Relaxed structures from a DFT study of Gd on Sr's site in SrBi2Ta2O9 (Cmc21)

They can include metastable forms and reference structures, such as a clean host or a free molecule. Learned potentials proposed many of the starting structures, and made any amorphous part.

A periodic cell (Bi16GdO72Sr7Ta16, atomic moments summing to 0.7 μB), relaxed in HSE06 with forces of up to 0.11 eV/Å left:
112
Lattice="0 0 -11.1166 0 11.1055 -5.5583 12.5713 -2.7764 0" pbc="T T T"
O 10.482 8.452 -15.581
O 1.654 8.396 -15.43
O 6.291 8.449 -15.099
O 8.651 4.568 -14.14
O 0.01 6.691 -14.099
O 3.909 7.345 -14.142
Ta 10.495 4.177 -14.048
Sr 12.55 6.932 -13.991
Ta 2.075 6.954 -14.039
Bi 5.035 3.967 -13.488
Bi 7.545 6.746 -13.476
Bi 5.045 9.528 -13.491
O 2.112 5.439 -12.774
O 10.498 8.263 -12.762
O 10.471 2.689 -12.744
O 10.886 5.49 -12.632
O 1.69 8.26 -12.636
O 1.567 2.61 -12.549
O 6.295 2.661 -12.32
O 6.292 5.432 -12.312
O 6.285 8.206 -12.323
O 8.681 0.942 -11.366
O 3.882 3.716 -11.367
O 8.638 6.558 -11.357
O 3.925 9.333 -11.361
Ta 10.511 1.377 -11.266
Ta 2.063 4.158 -11.258
O 0.011 4.44 -11.334
Ta 10.485 6.917 -11.258
O 0.012 9.947 -11.312
Sr 12.546 4.17 -11.222
Ta 2.086 9.699 -11.248
Gd 12.55 -1.368 -11.084
Bi 7.552 -1.195 -10.714
Bi 5.04 1.579 -10.723
Bi 7.541 4.365 -10.702
Bi 5.045 7.146 -10.705
O 2.112 0.133 -10.042
O 10.467 8.399 -9.972
O 10.998 0.011 -9.887
O 1.576 2.785 -9.897
O 10.471 2.797 -9.933
O 2.114 5.586 -9.946
O 10.864 5.598 -9.857
O 1.706 8.368 -9.867
O 6.28 2.909 -9.551
O 6.304 0.128 -9.549
O 6.297 5.687 -9.542
O 6.29 8.46 -9.539
O 0.012 1.093 -8.675
O 8.66 -0.966 -8.587
O 3.906 1.808 -8.597
O 0.011 6.708 -8.556
Ta 10.484 -1.378 -8.475
Ta 2.087 1.398 -8.47
Ta 10.487 4.174 -8.469
O 8.645 4.558 -8.542
Sr 12.55 6.934 -8.456
Ta 2.08 6.953 -8.456
O 3.914 7.339 -8.548
Sr 12.551 1.423 -8.437
Bi 7.541 1.205 -7.927
Bi 5.037 3.984 -7.926
Bi 7.545 6.747 -7.921
Bi 5.043 9.53 -7.928
O 2.088 -0.09 -7.231
O 10.496 2.722 -7.157
O 2.092 5.479 -7.18
O 10.415 8.233 -7.213
O 10.923 -0.066 -7.09
O 1.656 2.709 -7.094
O 10.928 5.513 -7.063
O 1.647 8.282 -7.066
O 6.304 -0.127 -6.767
O 6.267 2.64 -6.77
O 6.295 5.428 -6.763
O 6.286 8.208 -6.765
O 8.653 0.973 -5.8
O 3.906 3.742 -5.807
O 0.012 4.391 -5.753
O 8.638 6.544 -5.764
O 3.926 9.326 -5.773
O 0.012 10.179 -5.774
Ta 10.497 1.366 -5.695
Ta 2.071 4.143 -5.682
Sr 12.545 4.123 -5.67
Ta 10.474 6.931 -5.715
Ta 2.098 9.714 -5.704
Sr 12.548 -1.412 -5.642
Bi 7.555 -1.175 -5.143
Bi 5.03 1.586 -5.148
Bi 7.551 4.365 -5.134
Bi 5.042 7.131 -5.144
O 2.116 0.084 -4.436
O 10.478 2.829 -4.396
O 2.107 5.62 -4.416
O 10.899 0.053 -4.275
O 1.676 2.826 -4.279
O 10.915 5.627 -4.304
O 6.299 0.133 -3.985
O 6.278 2.903 -3.989
O 6.289 5.673 -3.981
O 8.667 -0.943 -2.987
O 0.01 1.089 -2.988
O 3.899 1.82 -2.984
Ta 10.5 -1.395 -2.916
Ta 2.073 1.378 -2.902
Sr 12.55 1.389 -2.884
Bi 7.56 1.189 -2.371
O 2.166 -0.13 -1.69
O 11.018 -0.157 -1.431
O 6.301 -0.12 -1.211

A periodic cell (Bi16GdO72Sr7Ta16, charge +1), relaxed in DD-RSH-CAM with forces of up to 0.13 eV/Å left:
112
Lattice="0 0 -11.1166 0 11.1055 -5.5583 12.5713 -2.7764 0" pbc="T T T"
O 10.512 8.426 -15.568
O 1.642 8.384 -15.463
O 6.266 8.489 -15.086
O 8.683 4.538 -14.158
O 3.888 7.317 -14.179
O 0.006 6.72 -14.097
Ta 10.512 4.187 -14.031
Ta 2.061 6.957 -14.034
Sr 0.002 9.716 -14.004
Bi 5.032 3.971 -13.43
Bi 7.531 6.758 -13.42
Bi 5.04 9.537 -13.43
O 2.091 5.456 -12.768
O 10.548 8.278 -12.764
O 10.504 2.71 -12.743
O 10.888 5.518 -12.679
O 1.704 8.277 -12.666
O 1.572 2.612 -12.568
O 6.266 2.627 -12.315
O 6.309 5.397 -12.31
O 6.255 8.177 -12.316
O 8.711 0.987 -11.38
O 3.859 3.724 -11.38
O 0.004 4.429 -11.353
O 8.669 6.589 -11.382
O 3.91 9.364 -11.355
Ta 2.053 4.166 -11.254
O 0.002 9.919 -11.321
Ta 10.525 1.394 -11.249
Ta 10.5 6.927 -11.24
Sr 0.001 6.954 -11.232
Ta 2.077 9.7 -11.239
Gd 0.002 1.409 -11.068
Bi 7.54 -1.191 -10.654
Bi 5.028 1.584 -10.66
Bi 7.528 4.363 -10.652
Bi 5.03 7.157 -10.638
O 2.05 0.117 -10.037
O 10.511 8.381 -9.972
O 10.996 -0.018 -9.937
O 1.578 2.775 -9.92
O 10.516 2.768 -9.91
O 2.07 5.571 -9.948
O 10.86 5.568 -9.906
O 1.705 8.351 -9.897
O 6.312 0.158 -9.531
O 6.254 2.941 -9.538
O 6.305 5.716 -9.531
O 6.262 8.499 -9.525
O 0.002 1.11 -8.694
O 8.687 -1 -8.596
O 3.882 1.769 -8.619
O 8.676 4.523 -8.569
O 0.006 6.737 -8.565
O 3.894 7.31 -8.578
Ta 10.5 -1.373 -8.457
Ta 2.068 1.399 -8.459
Sr 0.001 9.725 -8.468
Sr 0.003 4.214 -8.446
Ta 10.503 4.183 -8.446
Ta 2.064 6.956 -8.448
Bi 7.531 1.213 -7.869
Bi 5.034 3.983 -7.866
Bi 7.531 6.758 -7.869
Bi 5.04 9.538 -7.866
O 2.036 -0.075 -7.227
O 2.046 5.498 -7.176
O 10.433 8.241 -7.228
O 10.93 -0.032 -7.134
O 1.65 2.724 -7.12
O 10.544 2.749 -7.149
O 10.931 5.538 -7.109
O 1.649 8.297 -7.095
O 6.318 -0.155 -6.76
O 6.248 2.619 -6.758
O 6.306 5.401 -6.762
O 6.264 8.184 -6.759
O 8.69 1.009 -5.821
O 3.884 3.77 -5.81
O 0.003 4.373 -5.767
O 8.668 6.571 -5.799
O 3.909 9.362 -5.761
O -0.001 10.186 -5.797
Ta 10.52 1.374 -5.673
Ta 2.054 4.145 -5.673
Sr 0 6.894 -5.683
Ta 10.489 6.946 -5.702
Ta 2.084 9.721 -5.701
Sr -0.001 1.357 -5.648
Bi 7.536 -1.17 -5.09
Bi 5.015 1.605 -5.079
Bi 7.537 4.37 -5.086
Bi 5.033 7.145 -5.081
O 2.067 0.06 -4.431
O 10.535 2.813 -4.386
O 2.048 5.602 -4.412
O 10.928 5.596 -4.36
O 10.911 0.028 -4.322
O 1.66 2.808 -4.312
O 6.304 0.166 -3.968
O 6.257 2.942 -3.973
O 6.302 5.708 -3.971
O 8.694 -0.966 -3.022
O 0.002 1.106 -2.989
O 3.873 1.808 -3.021
Ta 10.512 -1.391 -2.894
Ta 2.052 1.376 -2.893
Sr -0.001 4.174 -2.89
Bi 7.551 1.198 -2.312
O 2.143 -0.122 -1.697
O 10.996 -0.141 -1.466
O 6.316 -0.149 -1.202

A periodic cell (Bi16GdO72Sr7Ta16, atomic moments summing to 0.7 μB), relaxed in DD-RSH-CAM:
112
Lattice="0 0 -11.1166 0 11.1055 -5.5583 12.5713 -2.7764 0" pbc="T T T"
O 1.638 8.373 -15.471
O 10.531 8.403 -15.536
O 6.264 8.491 -15.094
O 8.677 4.539 -14.16
O 3.885 7.324 -14.184
Ta 10.516 4.179 -14.057
O 0.015 6.713 -14.097
Sr 12.552 6.942 -14.021
Ta 2.056 6.952 -14.042
Bi 5.031 3.967 -13.433
Bi 7.541 6.745 -13.417
Bi 5.046 9.533 -13.433
O 2.1 5.455 -12.771
O 10.518 2.736 -12.708
O 10.9 5.527 -12.678
O 1.698 8.277 -12.673
O 10.563 8.311 -12.72
O 1.571 2.618 -12.581
O 6.261 2.622 -12.322
O 6.309 5.395 -12.314
O 6.256 8.172 -12.323
O 8.698 0.984 -11.386
O 3.858 3.709 -11.386
O 8.663 6.585 -11.385
O 3.908 9.353 -11.372
Ta 10.526 1.383 -11.274
Ta 2.049 4.158 -11.26
O 0.014 4.421 -11.349
Ta 10.508 6.914 -11.266
O 0.012 9.916 -11.314
Sr 12.547 4.165 -11.25
Ta 2.071 9.695 -11.247
Gd 12.536 -1.368 -11.087
Bi 7.546 -1.186 -10.653
Bi 5.032 1.585 -10.663
Bi 7.538 4.371 -10.642
Bi 5.033 7.158 -10.639
O 2.075 0.1 -10.029
O 10.991 -0.02 -9.931
O 1.578 2.766 -9.929
O 10.528 2.755 -9.897
O 2.092 5.564 -9.949
O 10.865 5.564 -9.901
O 1.703 8.342 -9.904
O 10.521 8.359 -9.937
O 6.317 0.16 -9.537
O 6.25 2.945 -9.545
O 6.308 5.718 -9.534
O 6.262 8.502 -9.531
O 0.011 1.114 -8.7
O 8.678 -1.002 -8.597
O 3.881 1.776 -8.623
O 8.669 4.523 -8.567
O 0.015 6.73 -8.565
O 3.894 7.317 -8.582
Ta 10.5 -1.38 -8.478
Ta 2.065 1.395 -8.469
Sr 12.553 1.428 -8.463
Ta 10.506 4.172 -8.477
Ta 2.062 6.949 -8.456
Sr 12.553 6.938 -8.484
Bi 7.541 1.204 -7.864
Bi 5.035 3.981 -7.869
Bi 7.543 6.748 -7.863
Bi 5.041 9.533 -7.87
O 2.038 -0.067 -7.22
O 2.058 5.496 -7.177
O 10.435 8.282 -7.174
O 10.933 -0.032 -7.133
O 1.645 2.723 -7.127
O 10.55 2.761 -7.124
O 10.938 5.546 -7.107
O 1.649 8.297 -7.1
O 6.319 -0.157 -6.765
O 6.246 2.614 -6.765
O 6.309 5.397 -6.764
O 6.263 8.178 -6.765
O 8.68 1.003 -5.821
O 3.88 3.748 -5.822
O 0.011 4.372 -5.767
O 8.662 6.565 -5.798
O 3.909 9.351 -5.769
O 0.01 10.188 -5.799
Sr 12.544 -1.425 -5.665
Ta 10.522 1.367 -5.701
Ta 2.049 4.136 -5.681
Sr 12.547 4.114 -5.697
Ta 10.494 6.932 -5.726
Ta 2.083 9.714 -5.705
Bi 7.554 -1.165 -5.08
Bi 5.015 1.599 -5.08
Bi 7.546 4.372 -5.08
Bi 5.035 7.142 -5.084
O 2.084 0.055 -4.43
O 10.543 2.791 -4.363
O 2.066 5.595 -4.415
O 10.93 5.593 -4.352
O 10.916 0.023 -4.315
O 1.653 2.799 -4.32
O 6.307 0.165 -3.972
O 6.25 2.943 -3.98
O 6.303 5.707 -3.977
O 8.686 -0.967 -3.024
O 0.01 1.097 -2.986
O 3.869 1.812 -3.03
Ta 10.515 -1.396 -2.924
Ta 2.047 1.371 -2.901
Sr 12.549 1.393 -2.906
Bi 7.556 1.193 -2.315
O 2.156 -0.119 -1.693
O 11.009 -0.124 -1.472
O 6.318 -0.152 -1.209
